Calculated properties

Q: What does PBEsol+SOC give for the zinc iron selenide ZnFe2Se4 (space group C2/m, #12)?
A: The net spin moment is 0.28 μ_B/atom.

Q: What does PBEsol give for CaTiF5 (space group C2/m) (on the lattice of CaCrF5) (remark: doubtful: it relaxed to a cell whose proportions differ from the given one's by over 8%)?
A: The net spin moment is 0.00 μ_B/atom.

Q: What does PBEsol give for the hafnium chromium niobium carbide HfCrNb2C4 (space group C2/m, #12) (spins alternating (010) planes)?
A: The net spin moment is 0.00 μ_B/atom.

Task: estimate the GAM result for the Co-Al compound Co5Al7 (space group Amm2, #38) (+3% shear strain between [100] and [010]).
Answer: net spin moment 0.32 μ_B/atom

Q: What does PBEsol give for the yttrium titanium fluoride YTiF6 (space group Fm-3m, #225) (+1% biaxial strain in the (110) plane, other dimensions held)?
A: The net spin moment is 0.12 μ_B/atom.

Q: What does HSE06 give for the Co-Ni-Pt-Cu compound Co4NiPt4Cu (space group Cm, #8) (at 4.5 GPa)?
A: The net spin moment is 1.02 μ_B/atom.

Q: What does HSE06 give for L12 Pt3Cr (space group Pm-3m, #221)?
A: The net spin moment is 0.78 μ_B/atom.
In experiments on it, the saturation moment per atom is 0.545 μB (Cu3Au type, 0 K, ordered state).

Q: What does HSE06 give for FeGa2S4 (space group P-3m1) (spins ferromagnetic)?
A: The net spin moment is 0.57 μ_B/atom.

Q: What does LDA give for the Ti-Fe-Co compound TiFeCo4 (space group F-43m, #216)?
A: The net spin moment is 1.13 μ_B/atom.

Task: estimate the HLE16 result for the barium lead manganese oxide BaPbMnO4 (space group I4mm, #107).
Answer: net spin moment 0.00 μ_B/atom

Q: What does r2SCAN give for SnB2VO6 (space group R-3, #148)?
A: The net spin moment is 0.10 μ_B/atom.

Task: estimate the PBEsol result for the Co-Ni compound Co3Ni (space group I4/mmm, #139).
Answer: net spin moment 1.40 μ_B/atom

Q: What does MVS give for USSe (space group Pnma, #62) (+1% uniaxial strain along [100]) (remark: doubtful: the cells may be in different spin or electronic states, so their differences needn't come from the stated change)?
A: The net spin moment is 0.67 μ_B/atom.
In the lab, USSe (Pnma) shows a net moment of 0.363 μB/atom (at 2 K, by SQUID magnetometry, on a single crystal).

Q: What does LDA give for ScCo5 (space group P6/mmm)?
A: The net spin moment is 1.04 μ_B/atom.

Q: What does HSE06 give for the Pt-Ni compound Pt5Ni2 (space group I4/mmm, #139) (+1.5% uniaxial strain along [110], other dimensions held) (remark: doubtful: the cells may be in different spin or electronic states, so their differences needn't come from the stated change)?
A: The net spin moment is 0.57 μ_B/atom.

Q: What does LDA give for the iron rhodium germanide FeRh2Ge (space group Fm-3m, #225)?
A: The net spin moment is 0.84 μ_B/atom.
Experiment gives FeRh2Ge (phase not stated) a saturation moment per atom of 0.547 μB (77 K, in 3 kOe).

Task: estimate the LDA result for the Sr-Ir-Fe compound SrIrFe (space group Imma, #74).
Answer: net spin moment 0.89 μ_B/atom

Task: estimate the HSE06 result for the Mn-Fe-Pt-Ni compound Mn4FePtNi4 (space group P4mm, #99).
Answer: net spin moment 2.32 μ_B/atom

Task: estimate the r2SCAN result for the titanium vanadium chromium nitride TiVCr2N4 (space group P2/m, #10).
Answer: net spin moment 0.84 μ_B/atom

Q: What does BEEF-vdW give for the tungsten vanadium tin sulfide W2VSnS8 (space group Imm2, #44)?
A: The net spin moment is 0.10 μ_B/atom.

Q: What does TM give for CsCrS2 (space group Immm) (spins ferromagnetic)?
A: The net spin moment is 0.25 μ_B/atom.

Task: estimate the r2SCAN result for the Fe-Rh-Zn-Cd compound FeRh4ZnCd2 (space group P4/mmm, #123) (on the lattice of FeRh4ZnIn2).
Answer: net spin moment 0.61 μ_B/atom

Q: What does PBEsol give for the Hf-Zr-Ir-Co compound HfZrIrCo (space group F-43m, #216) (remark: not the ground state)?
A: The net spin moment is 0.26 μ_B/atom.

Task: estimate the r2SCAN result for the Cr-Pd-Ag compound CrPd2Ag (space group P4/mmm, #123) (at 16 GPa).
Answer: net spin moment 0.90 μ_B/atom